Calculated properties

TiNb2Mn3 in P4/mmm, +3.6% uniaxial strain along [001], other dimensions held; DFT (PBEsol); highest spin moment of any atom 0.000 μB; strain energy E_s 20.27 meV/atom; uniaxial stress (tension positive) 13.41 GPa
MAX-phase Mo2GaC, sheared by +2.25% between the [1-100] and [11-20] axes; r2SCAN meta-GGA; DOS within ~0.2 eV of E_F 0.538 states/eV per atom; strain energy E_s 2.160 meV/atom; shear component of the stress tensor 2.327 GPa
CrPSiO in Pmc21, no. 26, 90° spin-spiral state; DFT (PBEsol) (remark: doubtful); total energy with respect to the solution started from parallel spins -77.15 meV per Cr atom
PbHgZnSe3 in P3m1, no. 156; HSE06 hybrid DFT; computed energy band gap 1.4 eV
TiCo2RuSi5 in P3m1, no. 156; PET-OMat-S (machine-learned potential) (remark: doubtful: it relaxed to a cell whose proportions differ from the given one's by over 8%); modulus of rigidity (Hill average) 41.86 GPa; Hill-averaged Young's modulus 115.1 GPa; elastic stiffness constant C11 186.6 GPa; elastic stiffness constant C12 118.0 GPa; elastic stiffness constant C13 143.9 GPa; elastic stiffness constant C33 220.7 GPa
Fe2Pd5 in C2/c; r2SCAN meta-GGA; computed energy band gap 0.0 eV
CoGeO3 in R32, no. 155, ferromagnetic order; r2SCAN meta-GGA; highest spin moment of any atom 2.593 μB [lab value: CoGeO3 (C2/c): ordered moment 4.39 μB (single crystal, for Co, 3 K, single-crystal neutron diffraction)]
Co2Ag2Ir3 in Cm, no. 8; PBEsol+DMFT; long-time d-shell moment in the paramagnet (maximum over sites) 0.968 μB; largest instantaneous d-shell magnetic moment 1.677 μB; quasiparticle mass renormalisation 1.819
CdZn3S4 in P-4m2, no. 115; MACE-MPA-0 (machine-learned potential); E_f -0.8 eV atom⁻¹
MnNi5 in Cmmm; MEAM (force field); modulus of rigidity (Hill average) 78.49 GPa; Hill-averaged Young's modulus 205.7 GPa; ν_H 0.310; aggregate compressional wave velocity V_P 5.752 km/s; aggregate shear-wave velocity V_S 3.015 km/s; Debye temperature derived from elastic moduli 449.2 K
K2CdGe in Cmcm, no. 63, at a pressure of 2 GPa; DFT (PBEsol); mean atomic volume 30 Å³ per atom
Sr2MgSe3 in P-3m1, no. 164; DD-PBE0; computed smallest valence-to-conduction band gap at the same k-point 3.350 eV
SrB2O4 in Cccm, no. 66; MACE-MPA-0 (machine-learned potential); minimum optical phonon frequency ω_min at the Γ point (imaginary modes negative) 30.97 cm^-1
Hf3Co2NiSi3 in P3m1, no. 156; MACE-MPA-0 (machine-learned potential); E_f -0.4 eV atom⁻¹
Ga7P2AsSb4 in R3m; PET-OMAD-S (machine-learned potential); minimum optical phonon frequency ω_min at the Γ point (imaginary modes negative) 27.65 cm^-1
H2TeAsF5 in P21; rev-vdW-DF2 (remark: doubtful: the cells may differ in a second way, such as a distortion that only some of them made, so their differences needn't come from the stated change); E_f -1.4 eV atom⁻¹